Simulation summary

formula & space group & functional & remark & result & observed \\
\hline
AsPS3 & Ima2 & HSE06 hybrid DFT & - & calculated least direct gap 2.66 eV; calculated band gap with spin-orbit coupling 2.54 eV & - \\
CaSn4 & Imma & r2SCAN meta-GGA & - & electrons per atom (filled shells, Sn 5s) 1.6; band centre from the Fermi level (filled shells, Sn 5s) -6.89 eV; electrons per atom (filled shells, Sn 5p) 2.6; band centre from the Fermi level (filled shells, Sn 5p) -2.99 eV & - \\
Gd3CuSiS7 & P6_3 & r2SCAN meta-GGA & - & bulk over shear modulus 1.89; longitudinal sound speed 4.84 km/s; transverse sound speed 2.70 km/s; mean sound speed 3.01 km/s; Debye temperature 327 K; minimum lattice thermal conductivity 0.76 W/(m K) & - \\
CaMn2Si2C & P4/mmm & r2SCAN meta-GGA & - & largest spin moment within a sphere 2.49 μB; best other order less best altermagnet -131 meV per magnetic atom & - \\
Sc2MnAl & P4/mmm & r2SCAN meta-GGA & - & volume 19.4 Å³/atom & - \\
Ba3AlN3 & P2_1/c & r2SCAN with spin–orbit coupling & - & r2SCAN gap with the coupling 1.55 eV & - \\
RbPtOsO6 & Imma & r2SCAN meta-GGA & - & mean Bader charge (Rb) 0.91 e; mean Bader charge (Pt) 1.80 e; mean Bader charge (Os) 2.73 e; mean Bader charge (O) -0.91 e & - \\
Ca2HfO4 & Pbca & HSE06 hybrid DFT & - & calculated band gap 6.07 eV & - \\
CoMnCrO4 & P4122 & r2SCAN+U & - & formation energy -1.91 eV/atom & - \\
La3W2N6 & I4/mmm & r2SCAN meta-GGA & - & reflectance (450 nm) 29 %; reflectance (550 nm) 21 %; reflectance (633 nm) 16 %; reflectance (650 nm) 15 % & - \\
Y3Rh9Si2Sb3 & P-62m & r2SCAN meta-GGA & - & quadrupole coupling size (Sb) 31.8 MHz; highest NQR line (Sb) 9.39 MHz & - \\
Y2MnAg & P4/mmm & r2SCAN meta-GGA & - & calculated band gap 0.00 eV & - \\
Sc6Ag5Al & Cmmm & r2SCAN meta-GGA & - & states at the Fermi level 0.69 per eV per atom & - \\
SrPt2ZnAl & I-4m2 & r2SCAN meta-GGA & - & unscreened plasma energy of free electrons 5.65 eV; least unscreened plasma energy over polarisations 5.48 eV; lowest plasmon 12.79 eV; plasmonic quality −ε1/ε2 at 633 nm 0.58; sunlight absorbed by an opaque piece 35 %; daylight through a 10 nm film 36 % & - \\
CaLa12Ni6 & Im-3 & r2SCAN meta-GGA & - & states at the Fermi level 1.33 per eV per atom & - \\
Mn3Co4Al & I4/mmm & r2SCAN with spin–orbit coupling & - & magnetic anisotropy constant -0.13 MJ/m³; magnetic anisotropy energy -0.011 meV per magnetic atom; spin magnetisation 1.54 T & - \\
Hf2ZrIrAu2Ga3 & Amm2 & r2SCAN meta-GGA & - & states at Fermi level with spin-orbit coupling 0.38 per eV per atom & - \\
LaRu2 & P63/mmc & r2SCAN meta-GGA & metallic, and in good metals electrons carry most of the heat & bulk over shear modulus 9.40; longitudinal sound speed 4.12 km/s; transverse sound speed 1.26 km/s; mean sound speed 1.43 km/s; Debye temperature 161 K; minimum lattice thermal conductivity 0.52 W/(m K) & LaRu2 (Fd-3m): Debye temperature = 158 K (roughly) \\
rhombohedral KIO3 & - & r2SCAN shifted to the HSE06 gap & - & refractive index at 589 nm (across c) 2.02; refractive index at 589 nm (along c) 1.81 & KIO3 (P1): refractive index = 1.6959 (at 589 nm, least principal value); KIO3 (triclinic, P1): refractive index = 1.828 (single crystal, at 500 nm, middle principal value) \\
NiPt2Zn4 & R-3m & r2SCAN meta-GGA & - & interband ε2 (0.5 eV) 92; interband ε2 (0.75 eV) 50; interband ε2 (1 eV) 28; interband ε2 (1.25 eV) 19; interband ε2 (1.5 eV) 24; interband ε2 (2 eV) 13 & - \\
LiTl3Cr2Cl9 & P-3m1 & r2SCAN+U shifted to the HSE06 gap & - & refractive index at 589 nm (across c) 1.87; refractive index at 589 nm (along c) 1.70 & - \\
C14H6CuN7 & C2221 & r2SCAN+rVV10 & - & mean Bader charge (Cu) 0.95 e; mean Bader charge (C) 0.54 e; mean Bader charge (N) -1.31 e; mean Bader charge (H) 0.12 e & - \\
Ba4PbS5 & I4 & r2SCAN+rVV10 & - & hole mass (in the ab plane) 18 m_e; hole mass (along c) 0.53 m_e & - \\
Nb6IrPt & Pm-3 & r2SCAN meta-GGA & - & permittivity at 633 nm (ε1) -6.8; permittivity at 633 nm (ε2) 38 & - \\
CsHg3Br7 & C2/m & HSE06 hybrid DFT & - & calculated least direct gap 2.86 eV; calculated band gap with spin-orbit coupling 2.70 eV; calculated least direct gap with spin-orbit coupling 2.79 eV & - \\
MgCoP2O7 & P-1 & r2SCAN+U & - & field gradient Vzz (Mg) -1.07 ×10²¹ V/m²; field gradient's asymmetry (Mg) 0.60; quadrupole coupling size (Mg) 5.13 MHz; highest NQR line (Mg) 1.45 MHz; field gradient Vzz (Co) -8.00 ×10²¹ V/m²; field gradient's asymmetry (Co) 0.90 & - \\
Y3ZnGa12 & P4/mmm & r2SCAN meta-GGA & - & plasma frequency 5.40 eV; rms Fermi velocity 8.07 ×10⁵ m/s; resistivity times mean free path 14.9 ×10⁻¹⁶ Ω m²; lowest plasma frequency 3.88 eV; highest plasma frequency 6.01 eV; resistivity times mean free path along best axis 12.5 ×10⁻¹⁶ Ω m² & - \\
Mg8B5N10I & Imma & r2SCAN meta-GGA & - & volume 14.7 Å³/atom & volume = 14.76 Å³/atom (diffraction) \\
W2OF8 & P2/c & r2SCAN+U+rVV10 & - & magnetic moment 0.00 μB/atom & - \\
NaTlCaCl4 & Imma & HSE06 hybrid DFT & - & calculated band gap 5.21 eV & - \\
LuMnF5 & C2/c & r2SCAN+U & - & electrons per atom (filled shells, F 2p) 5.6; band centre from the valence band top (filled shells, F 2p) -4.16 eV & - \\
C12H11N5O6S & P-1 & r2SCAN+rVV10 & - & nearest neighbours (H–N) 1.03 Å; nearest neighbours (C–H) 1.08 Å; nearest neighbours (C–O) 1.22 Å; nearest neighbours (O–N) 1.22 Å; nearest neighbours (C–N) 1.33 Å; nearest neighbours (C–C) 1.38 Å & - \\